Simulation summary

compound	space group	system	functional	remark	result	experiment
InBiTe2	R3m, No. 160	-	r2SCAN	-	hole mass (harmonic mean over directions) 0.241 m_e	-
PdPt3Cu4	Im-3m, No. 229	-	LDA	doubtful: the average over energy may be far from the value at the Fermi level itself, and can even change the other way	density of states within about 0.4 eV of the Fermi level 1.186 states/eV per atom	-
Sn5Te7	P-3m1, No. 164	phosphorus-on-tellurium substitution (P_Te) (site 1 of 4), site fraction 1/21	r2SCAN	doubtful: it includes the strain energy of another functional's geometry	substitution energy 0.84 eV	-
Fe2Pd3Au	P4/mmm	(110) surface, 3.9 Å film	HSE06	-	density of states within about 0.2 eV of the Fermi level 0.295 states/eV per atom; spin polarisation near the Fermi level -10.98 %; largest spin moment on one atom 3.577 μB	-
Pd6NiIn5(001) surface	Immm, No. 71	6.5 Å thick film	r2SCAN+rVV10	-	density of states within about 0.2 eV of the Fermi level 0.443 states/eV per atom	-
Ga3AlN4	Cm, No. 8	-	LDA	-	calculated smallest direct gap 2.551 eV	Ga3AlN4 (alloy, P63mc): band gap = 3.95 eV (film, 106 nm, 300 K, spectroscopic ellipsometry)
VSe2	P-6m2	-	r2SCAN+D3(BJ)	-	lattice constant a 3.331 Å; lattice constant c 25.35 Å; density 5.697 g/cm³; mean distance to the nearest neighbour 2.488 Å; mean spacing of the layers 6.338 Å	-
Pd5Cu4	I4/mmm, No. 139	-	r2SCAN	-	lattice constant a 8.116 Å; lattice constant c 3.692 Å; density 10.74 g/cm³; mean distance to the nearest neighbour 2.635 Å; shortest distance between two atoms 2.633 Å	-
cobalt pyrophosphate(110) surface	C2/m, No. 12	5.0 Å thick film	HSE06	-	net magnetic moment 0.55 μB/atom	-
Mg4Ir2GeSi	P-6m2	(11-20) surface, 10.5 Å film	LDA	-	work function 4.13 eV	-
CaPd4Au8	C2/m, No. 12	neutral calcium-on-palladium antisite (Ca_Pd), 26-atom supercell	r2SCAN	-	mean outward shift of the defect site's first shell of neighbours 0.107 Å; largest shift of a host atom 0.310 Å	-
LiAg3Cl4(100) surface	I-42m, No. 121	14.5 Å thick film	r2SCAN	-	electron affinity 5.25 eV	-
CaCdI4	C2/m, No. 12	bromine-on-iodine substitution (Br_I) (next to 1 Ca and 2 Cd), site fraction 1/24	BEEF-vdW	-	calculated widest gap near the Fermi level 2.376 eV; calculated gap between filled and empty levels 2.376 eV	-
Hf2Ni2GaBi	I-42d	-	PBEsol	-	lowest optical phonon at the zone centre (negative if imaginary) 76.77 cm⁻¹	-
Ba3SnN	Pm-3m, No. 221	indium-on-tin substitution (In_Sn), site fraction 1/8	HSE06	-	density of states within about 0.4 eV of the Fermi level 1.001 states/eV per atom	-
Zr2TiNi	P4/mmm, No. 123	-	PBEsol	-	volume 17.6 Å³/atom	-
CaHgI2	R-3m, No. 166	-	PBEsol	doubtful: it relaxed to a cell whose proportions differ from the given one's by over 8%	mean electron effective mass 0.85 m_e	-
chromium monogermanide(10-10) surface	P6/mmm, No. 191	5.7 Å thick film	LDA	-	density of states within about 0.2 eV of the Fermi level 1.133 states/eV per atom; spin polarisation near the Fermi level 32.00 %; largest spin moment on one atom 2.604 μB	-
Ti5In4Al(101) surface	P4/mmm, No. 123	11.6 Å thick film	PBEsol	-	work function 3.74 eV	-
TiMo2	I4/mmm	(110) surface, 11.0 Å film	MVS	-	work function 4.57 eV	-
Ni2AuSn2(11-20) surface	P3m1, No. 156	6.4 Å thick film	LDA	doubtful: it includes the strain energy of another functional's geometry	surface energy 1.47 J/m2	-
ZrPtNi4	F-43m, No. 216	neutral nickel-on-platinum antisite (Ni_Pt), 24-atom cell, μ_i = μ_i(pure element)	PBEsol	-	formation energy 1.16 eV	-
galena (lead(II) sulfide)	-	manganese-on-lead substitution (Mn_Pb), site fraction 1/16	PBEsol	-	net spin moment of the cell 5 μB; largest spin moment on one atom 4.183 μB	-
In4Ga3P7	Cm	neutral Ga vacancy (site 2 of 3), 42-atom cell	SOGGA11	-	calculated widest gap near the Fermi level 0.408 eV; calculated gap between filled and empty levels 0.000 eV	-